DFT results

## Ca$_3$SiO [No. 74], uniaxial strain ε = +1% along [010]
HSE06 results
maximum first-shell Si–neighbour separation r$_{max}$: 3.566 Å
average transverse strain: -0.171 %

## lithium oxide (Li$_2$O) [No. 62], uniaxial strain ε = -1.5% along [001]
r²SCAN-L results
remark: doubtful: the differences between the cells may be largely numerical noise or rounding
conduction-band effective mass: 0.79 mₑ

## Ag$_7$Zr$_6$F$_{31}$ [No. 148]
DD-r²SCANH results
calculated energy gap: 6.77 eV

## NiRuCu$_3$ [No. 44]
r²SCAN results
density of electronic states g(E) within roughly 0.2 eV on either side of the Fermi level: 0.878 states/eV per atom

## NiAgAl$_2$ [No. 225]
r²SCAN results
mean atomic volume: 13.8 Å3/atom

## Na$_2$H$_4$InO$_4$Cl [No. 129]
LDA results
remark: doubtful
hole effective mass (harmonic mean over directions): 5.609 mₑ

## MoB4 [Immm]
r²SCAN results
mean atomic volume: 8.5 Å3/atom

## Fe2TeSeS2 [Pm], +2% biaxial strain in the (100) plane
r²SCAN results
a-axis length: 4.776 Å
lattice constant b: 3.635 Å
lattice parameter c: 5.852 Å
theoretical density: 6.272 g/cm^3
average nearest-neighbour interatomic distance: 2.336 Å
minimum distance from Se to its nearest neighbors: 2.389 Å

## SrAg$_2$AlSe$_4$ [No. 23]
PET-OMat-S (machine-learned potential) results
formation enthalpy: -0.83 eV per atom

## NiPdSn2 [P21/m]
HSE06 results
calculated energy gap: 0.00 eV

## Nb$_4$Mn$_4$Ru$_4$Al$_3$Ga [No. 215]
r²SCAN results
formation enthalpy: -0.37 eV per atom

## TiHf$_2$TaSi$_4$ [No. 47], uniaxial strain ε = -1.5% along [100]
r²SCAN results
density of electronic states g(E) within roughly 0.2 eV on either side of the Fermi level: 0.490 states/eV per atom
E$_{strain}$: 1.896 meV/atom
longitudinal stress in uniaxial tension (+) or compression (−): -2.629 GPa

## NbCo$_2$NiSi$_5$ [No. 156], uniaxial strain ε = +0.5% along [1$\bar{1}$00]
GFN1-xTB (tight binding) results
mean atomic volume: 14.6 Å3/atom

## MnGeS$_3$ [No. 63]
PBEsol results
theoretical density: 4.380 g/cm^3
average nearest-neighbour interatomic distance: 2.393 Å
a-axis length: 3.230 Å
lattice constant b: 11.15 Å
lattice parameter c: 9.423 Å
mean radius of the first coordination shell around the sulfur site: 2.472 Å

## CaInNO [No. 29]
PBEsol results
conduction-band effective mass: 0.27 mₑ

## Sc4Pd3Zn [P4/mmm]
MACE-MPA-0 (machine-learned potential) results
remark: without LO-TO splitting
top zone-centre optical mode: 201 cm-1

## La2CrRu3P4 [P-4m2]
r²SCAN results
net magnetic moment μ: 0.32 μB per atom

## VCoSi [No. 62]
MACE-MPA-0 (machine-learned potential) results
mean atomic volume: 12.1 Å3/atom
observed: volume 12.23 Å³/atom (293 K, diffraction)

## V$_2$Se [No. 129], +2.4% [001] uniaxial strain, lateral dimensions fixed
rev-vdW-DF2 results
calculated energy gap: 0.00 eV

## ZnOsPd6 [P4/mmm]
PBEsol results
density of electronic states g(E) within roughly 0.2 eV on either side of the Fermi level: 0.991 states/eV per atom

## CsHgInF$_6$ [No. 149]
r²SCAN results
mean atomic volume: 21.5 Å3/atom

## Au2InSb [P21/m], P21/m order with 40% unlike pairs
PBEsol results
mean atomic volume: 21.4 Å3/atom

## LaTaN2O [Fmmm], -0.75% biaxial strain in the (001) plane
PBE0 results
calculated direct gap E$_g$,dir: 2.344 eV
observed: unstrained LaTaN2O (alloy, Imma): band gap 2.0 eV (optical measurement)

## W$_2$VSe$_4$Te$_2$ [No. 156]
mBEEF results
remark: doubtful: it includes the strain energy of another functional's geometry
formation enthalpy: -0.40 eV per atom

## TaCu [P21/m], on the lattice of TaRh
PBEsol results
calculated energy gap: 0.00 eV

## La4Ti3O12 [R-3], +1.6% biaxial strain in the (0001) plane, other dimensions held
PBEsol results
calculated direct gap E$_g$,dir: 2.877 eV
observed: unstrained La4Ti3O12 (R-3): band gap 3.95 eV (powder, diffuse reflectance onset)

## PbGaBO$_4$ [No. 62]
MACE-MPA-0 (machine-learned potential) results
mean atomic volume: 13.0 Å3/atom
observed: volume 12.14 Å³/atom (299 K, diffraction)

## HfSnS$_2$Te$_2$ [No. 74], -2.4% (001) biaxial strain
PBEsol results
mean atomic volume: 25.9 Å3/atom

## RuZr$_5$N$_5$ [No. 12], uniaxial strain ε = +1.5% along [100]
r²SCAN results
density of electronic states g(E) within roughly 0.4 eV on either side of the Fermi level: 0.521 states/eV per atom
longitudinal stress in uniaxial tension (+) or compression (−): 2.662 GPa

## CsLaCdS$_3$ [No. 63]
r²SCAN results
calculated energy gap: 3.08 eV

## Rb2NaCoH6 [P-3m1]
rMS-RPBEl results
mean atomic volume: 18.2 Å3/atom

## Mg$_2$Ni$_3$As [No. 166]
r²SCAN results
formation enthalpy: -0.38 eV per atom